When Ag6In (C2/m) is calculated with r2SCAN meta-GGA, the magnetic moment per atom is 0.00 μB/atom.
We ran HSE06 hybrid DFT on Mg2ScSbO6 (No. 146) and found that its theoretical bandgap is 5.71 eV.
We ran HSE06 hybrid DFT on Li3Mg5GeSb3 (No. 160) and found that its theoretical minimum direct energy gap is 1.67 eV.
We ran r2SCAN meta-GGA on Co7Pt (Fm-3m) and found that its maximum magnetic moment on an individual atom is 2.04 Bohr magnetons, its magnetisation μ0M is 1.74 T, its magnitude of the spin polarisation of the Fermi-level density of states is 68 % and its energy advantage of parallel spin alignment over the best alternative arrangement is 128 meV per magnetic atom.
When the (010) surface of Fe13Ge2 (P-1) is calculated with r2SCAN meta-GGA, the vacuum work function is 4.26 eV.
We ran r2SCAN meta-GGA on the (10-11) facet of strontium digallide (SrGa2) (No. 191) and found that its r2SCAN energy change on adsorption of NH3 without dissociation is -0.71 eV.
We ran r2SCAN meta-GGA on Hf7MoO16 (No. 1) (remark: the magnetic order is undecided) and found that its magnetic moment per atom is 0.08 μB/atom.
When the (100) facet of ZrTaC (No. 12) is calculated with r2SCAN meta-GGA, the vacuum work function is 4.64 eV.
We ran r2SCAN meta-GGA on the (210) surface of HgGa2O4 (Fd-3m) (remark: may be polar) and found that its surface energy is 1.10 J m-2.
When the (20-1) surface of Zr2BeSi (P21/m) is calculated with r2SCAN meta-GGA, the surface energy is 2.12 J m-2.
When CaIrIn2 (Cmcm) is calculated with r2SCAN meta-GGA, the E_form is -0.56 eV per atom.
When Rb2Pt2Ge (No. 166) is calculated with r2SCAN+rVV10, the mean atomic volume is 35.7 Å3/atom.
We ran r2SCAN+rVV10 on YSc3P4 (No. 65) and found that its E_form is -1.73 eV per atom.
When BiAl2Se4 (No. 126) is calculated with r2SCANh, the E_form is -0.90 eV per atom.
We ran r2SCAN meta-GGA on K3Eu(PO4)2 (No. 11) (remark: the magnetic order is undecided) and found that its magnetic moment per atom is 0.43 μB/atom.
We ran r2SCAN meta-GGA on interstitial F in Ba2Pd5Au12 (R-3m) and found that its E_bind (single F interstitial) is 3.17 eV, its partial atomic volume of a single added F atom is 7.6 Å³ and its net spin moment change of the simulation cell after inserting one fluorine atom is 0.00 Bohr magnetons.
When Li2SnSeS2 (No. 36) is calculated with HSE06 hybrid DFT, the mean atomic volume is 23.4 Å3/atom.
When the (20-21) facet of CaGa5 (No. 191) is calculated with DFT-LDA, the surface energy is 0.63 J m-2.
When orthorhombic zinc silicon nitride is calculated with an optimally tuned hybrid with spin-orbit coupling, the theoretical bandgap is 5.44 eV.
When MgBe2Se3 (No. 9) is calculated with evGW0, the theoretical bandgap is 4.52 eV.
We ran r2SCAN+rVV10 on AgZn2GaSe4 (No. 121) and found that its E_form is -0.66 eV per atom.
When Ni15Zn4Ge (P4/mmm) is calculated with r2SCAN meta-GGA, the maximum magnetic moment on an individual atom is 0.54 Bohr magnetons, the magnetisation μ0M is 0.34 T, the magnitude of the spin polarisation of the Fermi-level density of states is 59 % and the energy advantage of parallel spin alignment over the best alternative arrangement is 12 meV per magnetic atom.
When Ca2Mn3O8 (No. 12) is calculated with r2SCAN+U+rVV10, the G is 65 GPa and the E is 170 GPa.
When LaCeN2 (No. 166) is calculated with r2SCAN meta-GGA, the E_form is -1.62 eV per atom.
We ran r2SCAN meta-GGA on NiAs-type IrSn (P63/mmc) (partner: Ag(111), face: (1 0 0)) and found that its adhesion work on the Ag(111) surface (r2SCAN meta-GGA) is 1.39 J m-2, its Wad/W_coh with Ag(111) (r2SCAN) is 0.77 and its interfacial energy with Ag(111) (r2SCAN) is 0.84 J m-2.
When Hf4NbN5 (No. 87) is calculated with DFT (PBEsol), the G is 168 GPa and the E is 423 GPa.
We ran r2SCAN+rVV10 on Li5Sn2Bi (No. 164) and found that its K0 is 30 GPa.
When Sc3Ni2Ir (No. 123) is calculated with r2SCAN+rVV10, the ρ is 7.80 g/cm³, the decomposition energy (negative if stable) is 16 meV/atom, the cohesive energy (E_coh) is 5.69 eV per atom and the electronic density of states at the Fermi level N(EF) is 0.52 per eV per atom.
We ran r2SCAN+U on inverse trirutile Mn2TeO6 (No. 136) and found that its mean atomic volume is 11.0 Å3/atom.
When Bi12SnO20 (I23) (start: r²SCAN) is calculated with GW (G0W0 from r2SCAN), the theoretical bandgap is 3.90 eV. In experiments on it, the band gap is 2.86 eV (powder, 295 K, diffuse reflectance).
We ran HSE06 hybrid DFT on SrAg2SiSe4 (No. 23) and found that its theoretical minimum direct energy gap is 1.34 eV and its theoretical fundamental gap including spin–orbit effects is 0.97 eV.
We ran r2SCAN meta-GGA on the (010) facet of Ca2CdS3 (No. 43) and found that its ionization energy is 5.77 eV.